Simulation summary

At the PBE level, the (010) facet of ordered Ge₀.₅Si₀.₅O₂ [#65] (slab thickness = 6.2 Å) shows a specific surface energy of 0.69 J/m^2.
According to PBE, the (11-20) surface of NbSiC2 [R3m] (8.0 Å film) has a work function φ of 3.96 eV.
According to r2SCAN+D4, a neutral Mg vacancy (6-fold site) in CaMg2 [P63/mmc] (36-atom cell) has a density of states within about 0.4 eV of the Fermi energy of 0.612 states/eV per atom.
According to r2SCAN, Fe replacing Mo (Fe_Mo) (site 2 of 3) in ZrMo₃Te₈ [#6] (substitution level 1/6) has a density of states within about 0.4 eV of the Fermi energy of 0.568 states/eV per atom, a spin polarization around the Fermi energy of 1.27 %, a total spin moment m_s of the cell of 1.627 Bohr magnetons and a highest spin moment of any atom of 2.669 Bohr magnetons.
According to LDA, a neutral Na vacancy in NaH [I4/mmm] (under +1% of biaxial strain in the (001) plane, 32-atom cell) (remark: doubtful) has a total spin moment m_s of the cell of 0.202 Bohr magnetons and a highest spin moment of any atom of 0.016 Bohr magnetons.
According to PBEsol, a two-dimensional (2D) nanosheet of GaS has a conduction band minimum below the vacuum level of 3.84 eV.
According to MACE-MPA-0 (machine-learned potential), IrCu [#187] has a bulk modulus B of 244 GPa.
At the PBE level, the (001) facet of Ir (slab thickness = 7.7 Å) shows a calculated band gap E_g of 0.00 eV. In the lab, bulk Ir (Fm-3m) shows a band gap of 0 eV (a metal, no gap).
At the PBE level, a neutral O vacancy (Vac_O) (site 1 of 3) in Ti₃VO₈ [#12] (supercell size: 36 atoms) shows a total spin moment m_s of the cell of 5 Bohr magnetons and a highest spin moment of any atom of 1.347 Bohr magnetons.
At the HSEsol level, a neutral Pb antisite on the I site (Pb_I) (4-fold site) in Li₄PbSe₂I₂ [#123] (supercell size: 36 atoms) shows a calculated energy gap between occupied and unoccupied states of 0.000 eV and a highest spin moment of any atom of 0.220 Bohr magnetons.
According to PET-OMat-S (machine-learned potential), ordered ZnSn₀.₂₅Ge₀.₂₅Si₀.₅N₂ [#1] has a volume per atom of 11.6 Å^3/atom.
At the MACE-MPA-0+D3(BJ) (machine-learned potential) level, WMo2S3Se3 [Cm] shows a Voigt–Reuss–Hill shear modulus of 43.79 GPa, an E_VRH of 108.9 GPa and a Poisson's ratio (Hill) of 0.243.